{"formula": "cubic ZrP₂O₇", "sg": "Pa3̄", "xc": "HSE06", "calculated VBM–CBM gap [eV]": 6.50}
{"formula": "Ag3SbSe2S2", "sg": "C2", "xc": "r²SCAN+rVV10", "calculated VBM–CBM gap [eV]": 0.52}
{"formula": "CsBi₂CuS₄", "sg": "Cmc2₁", "xc": "HSE06", "calculated VBM–CBM gap [eV]": 1.29}
{"formula": "Hf₄Os₇Ge₆", "sg": "Im3̄m", "xc": "HSE06", "calculated VBM–CBM gap [eV]": 0.12}
{"formula": "Zr₃₆CrGe₁₇N₁₈", "sg": "Amm2", "xc": "PBEsol", "calculated VBM–CBM gap [eV]": 0.00}
{"formula": "NdCu₉Sn₄", "sg": "I4/mcm", "xc": "r2SCAN", "remark": "4f levels left out", "calculated VBM–CBM gap [eV]": 0.00}
{"formula": "NaC₂N₃", "sg": "P2₁/c", "xc": "an optimally tuned hybrid", "calculated VBM–CBM gap [eV]": 6.46}
{"formula": "Ba₂₄Sr₁₁CaO₃₆", "sg": "Pmm2", "xc": "r²SCAN0", "calculated VBM–CBM gap [eV]": 4.48}
{"formula": "Y3TaO7", "sg": "C2221", "xc": "HSE06", "calculated VBM–CBM gap [eV]": 5.22}
{"formula": "Zr₂MoIn", "sg": "Fm3̄m", "xc": "r2SCAN", "calculated VBM–CBM gap [eV]": 0.00}
{"formula": "Na₂Ga₂GeS₆", "sg": "Fdd2", "xc": "r2SCAN", "calculated VBM–CBM gap [eV]": 3.25, "experimental value": "band gap 3.1 eV"}
{"formula": "MgAl2SiN4", "sg": "I-42m", "xc": "GW (G0W0 from r²SCAN)", "calculated VBM–CBM gap [eV]": 5.29}
{"formula": "BaGaAlTe₄", "sg": "P4/nbm", "xc": "r²SCAN+rVV10", "calculated VBM–CBM gap [eV]": 1.23}
{"formula": "Ta₄Pd", "sg": "P4/nmm", "xc": "r2SCAN", "calculated VBM–CBM gap [eV]": 0.00}
{"formula": "Cd4GeSe6", "sg": "Cc", "xc": "DD-r²SCANH with spin-orbit coupling", "calculated VBM–CBM gap [eV]": 1.92, "experimental value": "band gap 1.77 eV (single crystal, direct, photocurrent quantum yield spectra)"}
{"formula": "In5SnSb3Te", "sg": "P1", "xc": "r²SCANh", "calculated VBM–CBM gap [eV]": 0.42}